SrGe3Se4 in Pm / r2SCAN and r2SCAN+rVV10 / total (electronic + ionic) dielectric constant 26
double perovskite Cs2KBiF6, electron carriers / HSE06 with spin–orbit coupling (remark: The electrons are so heavy that they may hop rather than move in bands, which the calculation assumes) / Seebeck coefficient α for a doping density of 1e+18/cm³ at 600 K -776 uV/K / Seebeck coefficient α for a doping density of 1e+19/cm³ at 600 K -577 uV/K / Seebeck coefficient α for a doping density of 1e+20/cm³ at 600 K -378 uV/K / Seebeck coefficient α for a doping density of 1e+21/cm³ at 600 K -174 uV/K
Ag2In2SeS3 in C2 / r2SCAN with spin–orbit coupling (remark: The undoped crystal's own electrons and holes change the coefficient by 10 μV/K or more up to 10¹⁹ per cm³ at 900 K, and the second set's often at heavier doping and lower temperature too. Those values hang on the gap, and on giving electrons and holes the same relaxation time. r2SCAN usually makes a gap too narrow. HSE06 gives these bands a gap of 1.36 eV) / σ/τ (undoped, 600 K) 0.0032 ×10¹⁸ per Ω m s / σ/τ (undoped, 900 K) 0.070 ×10¹⁸ per Ω m s
Li2Sn(OH)6·2H2O in P2_1/c, electron carriers / HSE06 with spin–orbit coupling / Seebeck coefficient α for a doping density of 1e+18/cm³ at 900 K -554 uV/K / Seebeck coefficient α for a doping density of 1e+19/cm³ at 900 K -357 uV/K / Seebeck coefficient α for a doping density of 1e+20/cm³ at 900 K -173 uV/K
Zn4SeS3 in P-43m, XPS S 2p signal, reference: 2H-TaS2, in space group 194 / DFT (r2SCAN) / binding energy EB (E_VBM = 0) 161.09 eV / binding energy shift ΔEB 0.28 eV / initial-state contribution to the core-level shift -0.45 eV / screening correction to the initial-state core-level shift 0.73 eV
Y4Te3Se4 in C2/m, electron carriers / r2SCAN with spin–orbit coupling / peak thermoelectric power factor per relaxation time at 300 K 30 ×10¹⁰ W/(m K² s) / peak thermoelectric power factor per relaxation time at 600 K 48 ×10¹⁰ W/(m K² s) / peak thermoelectric power factor per relaxation time at 900 K 55 ×10¹⁰ W/(m K² s)
marcasite-type RuAs2 in Pnnm / HSE06 with spin–orbit coupling / equilibrium electron-hole pair density of the undoped crystal at 600 K 7.2e+15 cm⁻³ / equilibrium electron-hole pair density of the undoped crystal at 900 K 3.9e+17 cm⁻³
L12 VCo3, at 600 K / DFT (r2SCAN) (remark: metallic, and in good metals electrons carry most of the heat; the lattice part leaves out scattering by electrons, so may be too high) / lattice thermal conductivity κL 22 W/m·K / isotopically pure lattice thermal conductivity 22 W/m·K / polycrystalline lattice thermal conductivity (100 nm grain size) 19 W/m·K / phononic thermal diffusivity 6.0 mm²/s / heat capacity at constant volume (Cv) 3.74 MJ/(m³ K) / mode-heat-capacity-weighted average anharmonic linewidth as a percentage of frequency 0.77
CaWO4 in Cmc2_1 / DFT (r2SCAN) (remark: has imaginary modes; without LO-TO splitting) / maximum zone-center phonon frequency (no LO-TO splitting) 899 cm-1 [measured: CaWO4 (scheelite, I41/a): highest zone-centre phonon = 912 cm⁻¹ (quoted from earlier observation)]
Ba2Ag2SeSF2 in P4mm / DFT (r2SCAN) / lattice vibrational free energy at 50 K 24 meV per atom / lattice vibrational free energy at 100 K 18 meV per atom / lattice vibrational free energy at 200 K -7 meV per atom / lattice vibrational free energy at 298 K -43 meV per atom / lattice vibrational free energy at 600 K -198 meV per atom / lattice vibrational free energy at 1000 K -464 meV per atom
CuMgRhF6 in P4_2nm / DFT (r2SCAN) (remark: signs depend on the cell's orientation) / d15 coefficient -18.2 pC/N / d31 coefficient -2.1 pC/N / d33 coefficient 5.3 pC/N
Zr2SbP in P6_3/mmc / PBEsol with spin–orbit coupling / electron-phonon coupling strength 0.13 / proportion of the total e-ph coupling strength λ carried by the three lowest-lying branches 17 % / Tc 0.00 K / anisotropic superconducting transition temperature 0.00 K / phonon-enhanced Sommerfeld coefficient 2.7 mJ/(K² mol of formula units) / DOS at EF summed over both spin channels 0.26 per eV per atom
TiGeTe6 in C2/m / r2SCAN+rVV10 / rms displacement of Te along the a axis at 298 K 0.134 angstrom / u_rms(Te) along b at 298 K 0.103 angstrom / r.m.s. amplitude of thermal vibration of Te along the c-axis at T = 298 K 0.126 angstrom
CsNiCl3 in P6_3/mmc / r2SCAN+U+rVV10 / r.m.s. amplitude of thermal vibration of Cs along the c-axis at T = 298 K 0.170 angstrom / 298 K rms displacement ⟨u_⊥c²⟩^(1/2) of cesium atoms 0.139 angstrom / r.m.s. amplitude of thermal vibration of Ni along the c-axis at T = 298 K 0.107 angstrom / 298 K rms displacement ⟨u_⊥c²⟩^(1/2) of nickel atoms 0.119 angstrom / r.m.s. amplitude of thermal vibration of Cl along the c-axis at T = 298 K 0.125 angstrom / 298 K rms displacement ⟨u_⊥c²⟩^(1/2) of chlorine atoms 0.129 angstrom
ZnP2N4 in R-3 / DFT (r2SCAN) / r.m.s. amplitude of thermal vibration of Zn along the c-axis at T = 298 K 0.061 angstrom / 298 K rms displacement ⟨u_⊥c²⟩^(1/2) of zinc atoms 0.069 angstrom / r.m.s. amplitude of thermal vibration of P along the c-axis at T = 298 K 0.048 angstrom / 298 K rms displacement ⟨u_⊥c²⟩^(1/2) of phosphorus atoms 0.051 angstrom / r.m.s. amplitude of thermal vibration of N along the c-axis at T = 298 K 0.061 angstrom / 298 K rms displacement ⟨u_⊥c²⟩^(1/2) of nitrogen atoms 0.068 angstrom
AlB2-type ZrB2 / DFT (r2SCAN) / mean on-site force constant Φii of Zr 319 N/m / mean on-site force constant Φii of B 245 N/m